| crystal | symmetry | system | method | remark | result | measured |
|---|---|---|---|---|---|---|
| Mo₁₂SnPb₃ | Fm3̄ | - | DFT-r2SCAN | - | volume per atom 17 Å^3/atom | - |
| NaVF4 | P21/c | (001) surface, 7.3 Å film | DFT-r2SCAN | - | electron affinity (EA) 3.9 eV | - |
| USbTe | P4/nmm | - | PBEsol+SOC | - | DOS within ~0.2 eV of E_F 1.749 states/eV per atom; highest spin magnetic moment among all atomic sites 1.970 μB; max. abs. orbital moment on a single atom 2.945 μB | ordered moment 1.93 μB (tetragonal P4/nmm, single crystal, for U, magnetization) |
| wurtzite CdS | - | Ca-for-Cd substitution (Ca_Cd), substituted fraction x = 1/18 | DFT-HSE06 | - | substitution energy E_sub -2.4 eV | - |
| HfCu2Si2 | I4/mmm | - | r2SCAN+SOC | - | DOS within ~0.4 eV of E_F 0.254 states/eV per atom | - |
| Sr₃Nb₂O₇ | I4/mmm | Ta-for-Nb substitution (Ta_Nb), substituted fraction x = 1/4 | optB88-vdW | doubtful: it includes the strain energy of another functional's geometry | substitution energy E_sub -0.3 eV | - |
| CaCu₄Zn₄ | I4/m | (101)-oriented surface, d_slab = 11.4 Å | DFT-r2SCAN | - | avg. NN distance r_NN 2.469 Å; z_max − z_min of the slab's atomic positions 10.21 Å; shortest interatomic distance 2.341 Å | - |
| MgCu₂SiS₃Se | Cm | Br-for-S substitution (Br_S) (site 2 of 2), substituted fraction x = 1/12 | DFT (LDA) | doubtful: it includes the strain energy of another functional's geometry | substitution energy E_sub 1.7 eV | - |
| Fe₅WSi₄ | - | slab model of the (110) surface, ca. 8 Å thick, in the ordered crystal's own setting, outermost Fe sites occupied by Os | DFT-PBEsol | - | DOS within ~0.2 eV of E_F 0.636 states/eV per atom | - |
| MoB₃ | R3̄m | Al-for-B substitution (Al_B), substituted fraction x = 1/24 | PET-OMat-S (machine-learned potential) | - | substitution energy E_sub 3.2 eV | - |
| Pb₄SnS₅ | I4/m | - | PET-OMat-S (machine-learned potential) | - | volume per atom 27 Å^3/atom | - |
| Sr2ScPd7P3 | I-4m2 | K substituting for Sr, 1 in 4 | DFT-r2SCAN | - | length of lattice vector a 4.155 Å; c-axis length 26.89 Å; ⟨d⟩ from the doped site to its 15 NNs 3.212 Å; volume change per atom -0.122 % | - |
| Ti₄FeZn | P4/mmm | (101)-oriented surface, d_slab = 11.3 Å | DFT-HSE06 | - | DOS within ~0.2 eV of E_F 0.547 states/eV per atom | - |
| Ca₃Mg₄ | P6₃/m | (0001)-oriented surface, d_slab = 5.4 Å | DFT-HSE06 | - | calculated band gap 0.0 eV | - |
| Ti₄Ni₂P₃ | Amm2 | (010)-oriented surface, d_slab = 5.4 Å | MACE-MPA-0 (machine-learned potential) | - | γ_surf 2.0 J/m2 | - |
| YRu₄P₂ | P4₂/mnm | - | PET-MAD-S 1.6 (machine-learned potential) | - | E_form -0.8 eV atom⁻¹ | - |
| Zn2SeTe | Cm | - | DFT (LDA) | - | hole effective mass (harmonic mean over directions) 0.168 mₑ | - |
| Ba₂PdCuAl₆ | R3̄m | neutral Al-site vacancy (V_Al), 40-atom simulation cell | DFT-PBEsol | - | DOS within ~0.4 eV of E_F 0.355 states/eV per atom | - |
| BeP2 | P21/c | (001) surface, 10.3 Å film | TASK | - | electron affinity (EA) 4.8 eV | - |
| tetragonal CsO2 | I4/mmm | Ba substituting for Cs, 1 in 8 | DFT-r2SCAN | - | DOS within ~0.4 eV of E_F 1.354 states/eV per atom | - |
| Hg₂ZnO₃ | Cmc2₁ | (100)-oriented surface, d_slab = 15.8 Å | r2SCAN+D3(BJ) | - | γ_surf 0.7 J/m2 | - |
| Cd₆SSe₄Te | C2 | (100)-oriented surface, d_slab = 19.4 Å | DFT-HSE06 | - | ionization energy 6.2 eV | - |
| BaAu₂BiSb | P4/nmm | (100)-oriented surface, d_slab = 9.9 Å | DFT-PBEsol | - | workfunction 3.8 eV | - |
| Ti₈Co₇Ir | I4/mmm | - | DFT-r2SCAN | - | net magnetic moment μ 0.4 Bohr magnetons per atom | - |
| FeNi₂ | I4₁/amd | - | EAM (force field) | - | elastic constant C44 226.7 GPa; Poisson's ratio (Voigt–Reuss–Hill average) 0.275; polycrystalline longitudinal sound velocity 7.338 km s⁻¹; speed of sound (shear waves, polycrystal) 4.090 km s⁻¹; θ_D from elastic constants 621.2 K | - |
| MgB7 | C2/m | Te substituting for Mg (12-fold site), 1 in 8 | MACE-MPA-0 (machine-learned potential) | - | substitution energy E_sub 4.9 eV | - |
| CuRh₂O₄ | Fd3̄m | N-for-O substitution (N_O), substituted fraction x = 1/16 | DFT-PBEsol | doubtful: the cell isn't fully relaxed | DOS within ~0.4 eV of E_F 0.848 states/eV per atom; total spin moment per cell 0.000 μB; highest spin magnetic moment among all atomic sites 0.000 μB | - |
| CdIn2GeAs4 | I-42m | (100) surface, 9.0 Å film | PBEsol+D3 | - | ionization energy 4.8 eV | - |
| Ti₈PdSi₂Sb₄ | C2 | neutral O interstitial (Oᵢ), 30-site supercell, all Δμ = 0 relative to the elemental phases | DFT-PBEsol | doubtful: it relaxed to a cell whose proportions differ from the given one's by over 8% | formation energy -2.9 eV | - |
| Hf₅C₄N | Immm | (010)-oriented surface, d_slab = 4.6 Å | r2SCAN+SOC | doubtful: it includes the strain energy of another functional's geometry | γ_surf 2.0 J/m2 | - |
| RuPtNi2Al4 | P4mm | neutral Al vacancy (next to 6 Al, 4 Ni and 4 Pt), 32-atom cell | r2SCAN+rVV10 | - | DOS within ~0.4 eV of E_F 0.363 states/eV per atom | - |
| RuIr₂Cu₂Al₄ | I4̄m2 | (100)-oriented surface, d_slab = 4.0 Å | DFT-PBEsol | - | DOS within ~0.2 eV of E_F 0.548 states/eV per atom | - |